DFT results

[HSE06] InVO3 (Pmmn): calculated band gap = 2.45 eV
[r2SCAN+rVV10] Cs₂CaBr₄ (I4/mmm, #139): crystallographic density Dx = 3.68 g cm⁻³, decomposition energy ΔEd (compound minus competing phases) = 8 meV per atom, cohesive energy (E_coh) = 3.58 eV per atom
[an independent-particle absorption spectrum (PBE, shifted to HSE06's gap)] K₃PrS₃ (R3c, #161), gap: HSE06, wavelength: 589, thickness: 500 (remark: 4f levels left out): calculated absorption onset offset E_onset − Eg = 0.15 eV, polarization anisotropy of the absorption onset = 0.04 eV, linear absorption coefficient at a wavelength of 589 nm = 0.00 per μm, theoretical maximum solar cell efficiency for a film 500 nm thick = 2.3 %, n(589 nm) = 2.21, optical birefringence at 589 nm = 0.173
[r2SCAN+U] Mn₂O₃F (Amm2, #38): ΔHf = -2.08 eV per atom
[PBE] Cs₃YF₆ (Fm-3m, #225): volume = 25.5 A^3/atom [observed: Cs3YF6 (I4/mmm): volume 23.21 Å³/atom (diffraction)]
[r²SCAN] MoMn2FeB4 (Pm): magnetic moment per atom = 0.92 μB per atom
[r²SCAN] LaNi₂In₂ (I4/mmm, #139): magnetic moment per atom = 0.00 μB per atom
[r2SCAN+rVV10] ScIBr (P6₃mc, #186): volume = 29.4 A^3/atom
[r2SCAN+U] iseite (Mn₂Mo₃O₈): volume = 11.5 A^3/atom [observed: volume 11.48 Å³/atom (293 K, diffraction)]
[r²SCAN] ScCuGe (F-43m, #216), spin-unpolarized: volume = 17.2 A^3/atom
[r²SCAN] Li₄TeO₅ (P-1, #2): magnetic moment per atom = 0.00 μB per atom
[PBE] TiW₂Cu (P4/nmm, #129): ΔHf = -0.11 eV per atom
[r2SCAN+rVV10] Na₂Mn₂CuP₂Cl (P4/nmm, #129): ΔHf = -0.91 eV per atom
[r2SCAN+U] La₂MnMoO₆ (P2₁/c, #14): calculated band gap = 1.30 eV
[r2SCAN+U+rVV10] manganese bromide (Ibam, #72): ΔHf = -1.15 eV per atom [observed: MnBr2 (P-3m1): formation enthalpy -92 kcal/mol (298 K, from Mn(s) and liquid Br2, evaluated from literature data)]
[r²SCAN] Li₂Mn₂Hg₁₃O₃ (P2/m, #10): magnetic moment per atom = 0.00 μB per atom
[HSE06] RbLuW₂O₈ (P4/nnc, #126): calculated band gap = 5.87 eV
[r2SCAN+rVV10] moctezumite (PbUTe₂O₈): crystallographic density Dx = 7.45 g cm⁻³, decomposition energy ΔEd (compound minus competing phases) = -11 meV per atom, cohesive energy (E_coh) = 5.02 eV per atom [observed: density 7.25 g/cm³ (moctezumite, X-ray)]
[r²SCAN] YMoN₃ (Pna2₁, #33): magnetic moment per atom = 0.00 μB per atom
[r²SCAN] Pa₃RhPt₂P₃ (P-6m2, #187): ΔHf = -1.27 eV per atom
[r²SCAN] Li7N2F (R-3m): crystallographic density Dx = 1.86 g cm⁻³, decomposition energy ΔEd (compound minus competing phases) = 73 meV per atom, cohesive energy (E_coh) = 3.07 eV per atom
[HSE06] Li₇N₂Cl (P-3m1, #164): magnetic moment per atom = 0.00 μB per atom
[RPBE] strontium azide (Fddd, #70), compare: mixture: bandgap computed using the RPBE functional = 3.72 eV
[PBE] YCo₄B (P6/mmm, #191): ΔHf = -0.30 eV per atom
[r²SCAN] KCuH₂ (C2/c, #15): crystallographic density Dx = 2.75 g cm⁻³, cohesive energy (E_coh) = 2.55 eV per atom
[r2SCAN+rVV10] CsRb₄Br₅ (I4/mmm, #139): volume = 41.7 A^3/atom
[r2SCAN+U] cobalt pyroborate (P-1, #2): magnetic moment per atom = 0.00 μB per atom
[PBEsol] SmMnCoSiC (C2/m, #12): crystallographic density Dx = 7.58 g cm⁻³, DOS at EF = 0.40 per eV per atom
[PBE] Ba₂PrBiO₆ (P2₁/c, #14): crystallographic density Dx = 6.91 g cm⁻³, decomposition energy ΔEd (compound minus competing phases) = -58 meV per atom
[PBE] DyReB3 (P21/m): volume = 11.2 A^3/atom
[r2SCAN+rVV10] Tl2PoSe4 (I-42d): G = 7.1 GPa, Young's modulus of elasticity = 19.6 GPa
[PBE] HfCo3Be2 (P6/mmm): highest magnetic moment on any atom = 0.48 Bohr magnetons, saturation magnetic polarisation Js = 0.22 T, magnitude of the spin polarization at the Fermi level = 60 %, energy by which FM order is favored over the best competing order = 3 meV per magnetic atom